- Ni4SiAs3 in P-6m2, #187: PET-OMat-S (machine-learned potential) formation energy per atom -0.3 eV per atom
- Li2TlGaTe4 in I-4, #82, +1% uniaxial strain along [001]: DFT-PBEsol average volume per atom 31 Å^3/atom
- Rh4NiIrAl6 in I4/mmm, #139: DFT (LDA) D(E) averaged from about 0.4 eV below to about 0.4 eV above E_F 0.383 states/eV per atom
- Ti3N2 in R3m, #160: AM05 D(E) averaged from about 0.2 eV below to about 0.2 eV above E_F 0.724 states/eV per atom
- VTaCSe2 in P3m1: r²SCAN+rVV10 computed electronic band gap 0.0 eV
- TaWMo4 in Cmmm, #65: EAM (force field) lowest zone-center optical phonon frequency (negative if imaginary) 133.3 1/cm
- BaTeSe2 in P4mm, #99, -2% biaxial strain in the (001) plane: LAK strain energy 11.71 meV atom⁻¹, mean in-plane normal stress in the tension-positive convention -2.903 GPa
- Al2In2PAs3 in C2/m, #12, +3.6% biaxial strain in the (001) plane, other dimensions held: DFT-r2SCAN computed electronic band gap 0.0 eV
- GaAl2Sb3 in P3m1, at 8 GPa: RS-DDH computed electronic band gap 1.3 eV
- half-Heusler ErPtBi: DFT-PBEsol Fermi velocity averaged over the Fermi surface 0.710 10⁵ m/s, spin polarisation in the vicinity of the Fermi level -90.52 %, maximum atom-resolved spin moment 2.630 Bohr magnetons
- Zr4V3CrGe4 in C2/m, #12, at 5 GPa: DFT-HSE06 average volume per atom 16 Å^3/atom
- In2Ga3P2As3 in Imm2: DFT-r2SCAN computed E_g^dir 0.745 eV
- LiAlS2 in I-42d: AFQMC atomization energy per atom 4.340 eV per atom
- Na2H2SSe in Pm: WC (remark: doubtful) harmonic mean of the directional hole effective masses 0.697 m_e
- CsTlIn2I4 in P2/m, #10: DFT-r2SCAN average electronic part of the relative permittivity 4.720, directionally averaged long-wavelength refractive index 2.173
- potassium metagallate in P6_3/mmc, #194: LDA (VWN) (remark: doubtful) harmonic mean of the directional hole effective masses 1.525 m_e
- tantalum(II) oxide in R-3m, #166: DFT (LDA) lowest zone-center optical phonon frequency (negative if imaginary) 193.1 1/cm
- LiHf2N3 in P-3m1, #164: DFT-PBEsol compression modulus 147 GPa
- In6NP2As3 in P3m1, #156, -2% biaxial strain in the (0001) plane: DFT-r2SCAN (remark: without LO-TO splitting) top zone-centre optical mode 503 1/cm
- GeTiO4 in Pmmm, #47: DFT-r2SCAN computed E_g^dir 1.901 eV
- MnCo3Ga4 in P4/mmm, #123, +1% uniaxial strain along [001]: DFT-PBEsol average volume per atom 12 Å^3/atom
- AgCd2GaTe4 in I-42m, #121: AM05 formation energy per atom -0.3 eV per atom
- LiAlSiSe4 in I-4, #82: DFT-PBEsol (remark: without LO-TO splitting) top zone-centre optical mode 414 1/cm
- Nb6WAl in Cmmm: DFT-HSE06 D(E) averaged from about 0.2 eV below to about 0.2 eV above E_F 0.625 states/eV per atom, G_VRH 64.10 GPa, VRH Young's modulus 172.8 GPa, Poisson's ratio (Hill) 0.348, polycrystalline P-wave velocity 5.449 km/s, transverse sound velocity v_t of the polycrystalline aggregate 2.632 km/s
- Sr2Pd3 in Immm: AM05 average volume per atom 23 Å^3/atom
- HfMoSe2Te2 in P3m1: PET-OMAD-S (machine-learned potential) (remark: doubtful: it includes the strain energy of another functional's geometry) formation energy per atom -0.6 eV per atom
- TiTa2C3 in Immm, #71: DFT-r2SCAN lowest zone-center optical phonon frequency (negative if imaginary) 136.6 1/cm
- ullmannite-type IrSbSe in P2_13, #198: SCAN (remark: doubtful: it includes the strain energy of another functional's geometry) formation energy per atom -0.5 eV per atom
- NaInS2 in P-3m1: DFT-PBEsol average volume per atom 21 Å^3/atom; vs measured: NaInS2 (R-3m): volume = 20.76 Å³/atom (diffraction)
- Zr2Pd3Ag in P4mm, #99: DFT-PBEsol basal-plane ρλ 15.52 10⁻¹⁶ Ω m², (ρλ)_c 28.07 10⁻¹⁶ Ω m², Poisson's ratio (Hill) 0.337, polycrystalline P-wave velocity 4.918 km/s, transverse sound velocity v_t of the polycrystalline aggregate 2.437 km/s, Debye temperature from elastic constants 315.9 K
- ordered In0.25Ga0.75As in R3m, #160: DFT (LDA) formation energy per atom -0.3 eV per atom
- ZrCu2Ni2Ga in Imm2, #44, +1% biaxial strain in the (001) plane: DFT-PBEsol lowest zone-center optical phonon frequency (negative if imaginary) 66.40 1/cm